Computed values

monoclinic In2Ge2O7, under biaxial strain of -3.6% in the (100) plane | PBEsol | calculated smallest valence-to-conduction band gap at the same k-point: 2.028 eV; vs measured: unstrained In2Ge2O7 (C2/m): band gap 4.43 eV
RuAl2Mo2C5 (R3m, No. 160) | r²SCAN | volume: 10.0 Å³/atom
InSeBr (P2_1/m, No. 11) | LDA (remark: doubtful: it includes the strain energy of another functional's geometry) | ΔEf: -0.77 eV per atom
Mo3Cr3Ge2 (R32, No. 155) | PET-OMat-S (machine-learned potential) | ΔEf: -0.07 eV per atom
Sn3Br4I2 (P-3m1, No. 164), under biaxial strain of +2% in the (0001) plane | r²SCAN | calculated smallest valence-to-conduction band gap at the same k-point: 2.132 eV
MgZrCd (P4/nmm, No. 129) | LDA | ΔEf: -0.14 eV per atom
Sr3Al2Cd4 (C2/m, No. 12) | r²SCAN (remark: without LO-TO splitting) | top zone-centre optical mode: 242 1/cm
Cs2LiYI6 (Fm-3m, No. 225), +2% [110] uniaxial strain | r²SCAN (remark: doubtful) | direction-averaged hole mass mh (harmonic mean): 0.942 m_0
CoSn (C2/m, No. 12) | MACE-MPA-0 (machine-learned potential) | modulus of rigidity (Hill average): 62.89 GPa | isotropic Young's modulus in the Voigt–Reuss–Hill (VRH) scheme: 163.1 GPa | VRH Poisson's ratio: 0.296 | longitudinal wave velocity of the polycrystalline aggregate: 4.910 km s⁻¹ | vt (polycrystal): 2.642 km s⁻¹ | elastic Debye temperature θD: 345.8 K
AlBP2 (R3m), on the lattice of AlBAs2 | PET-MAD-S 1.6 (machine-learned potential) | modulus of rigidity (Hill average): 62.61 GPa | isotropic Young's modulus in the Voigt–Reuss–Hill (VRH) scheme: 140.4 GPa | stiffness matrix element C11: 138.4 GPa | stiffness matrix element C12: 20.55 GPa | stiffness matrix element C13: 13.04 GPa | stiffness matrix element C33: 189.8 GPa
C2H8MgN2O4Te2 (P2_1/c, No. 14), pressure: 8 GPa | vdW-DF3-opt2 | calculated energy gap: 2.34 eV
TlGeS3 (P-31m, No. 162) | PET-OMAD-S+D3(BJ) (machine-learned potential) | modulus of rigidity (Hill average): 17.81 GPa | isotropic Young's modulus in the Voigt–Reuss–Hill (VRH) scheme: 46.96 GPa | stiffness matrix element C11: 96.13 GPa | stiffness matrix element C12: 41.50 GPa | stiffness matrix element C13: 20.76 GPa | stiffness matrix element C33: 53.75 GPa
Pb5Si4C3 (Pm, No. 6), pressure: 2 GPa | PBEsol | volume: 21.9 Å³/atom
FrCsMnF5 (Pmmm, No. 47) | r2SCAN+rVV10 | largest on-site spin moment: 3.406 μB
Ba2SrZr2SnO9 (P-3m1, No. 164) | r²SCAN | volume: 14.4 Å³/atom
zircon-type ScVO4 (I41/amd), +1% biaxial strain in the (001) plane | r²SCAN | calculated energy gap: 3.01 eV; vs measured: unstrained ScVO4 (I41/amd): optical gap 3.49 eV (77 K, lowest band of the luminescence excitation spectrum)
CuGeF4 (C2/c) | PBEsol+DMFT | max. long-lived d moment (PM state): 0.973 μB | largest instantaneous d-shell moment m_inst: 0.991 μB
Hf4TiAl3 (Fmmm, No. 69) | TM | DOS within ~0.2 eV of EF: 1.004 states/eV per atom
BiSbO4 (I41/amd), on the lattice of BiVO4 | DSH | calculated smallest valence-to-conduction band gap at the same k-point: 4.119 eV
Ti5Nb (Amm2, No. 38) | BLYP (remark: doubtful: it includes the strain energy of another functional's geometry) | ΔEf: 0.04 eV per atom
BeO (Fm-3m, No. 225) | r²SCAN | modulus of rigidity (Hill average): 155.8 GPa | isotropic Young's modulus in the Voigt–Reuss–Hill (VRH) scheme: 390.0 GPa | stiffness matrix element C11: 325.5 GPa | stiffness matrix element C12: 229.9 GPa | stiffness matrix element C44: 324.3 GPa; vs measured: BeO (P63mc): shear modulus 161.8 GPa (polycrystal, 298 K), Young's modulus 400 GPa (ceramic, hot pressed)
NbV2Ge (Ama2, No. 40), keeping the NbV2Si lattice | PET-MAD-S 1.6 (machine-learned potential) | modulus of rigidity (Hill average): 77.21 GPa | isotropic Young's modulus in the Voigt–Reuss–Hill (VRH) scheme: 201.6 GPa | VRH Poisson's ratio: 0.305 | longitudinal wave velocity of the polycrystalline aggregate: 5.905 km s⁻¹ | vt (polycrystal): 3.126 km s⁻¹ | elastic Debye temperature θD: 431.1 K
Ni3In4Sn (P4mm, No. 99), +1.5% [110] uniaxial strain | SevenNet-0 (machine-learned potential) | volume: 18.7 Å³/atom
TiNbO4 (I-4m2, No. 119), [100]–[001] shear strain: +4.5% | r²SCAN | mean nearest-neighbour distance: 1.972 Å | shortest O–neighbor distance in the first coordination shell: 1.951 Å | longest O–X distance (X = first-shell neighbor): 2.054 Å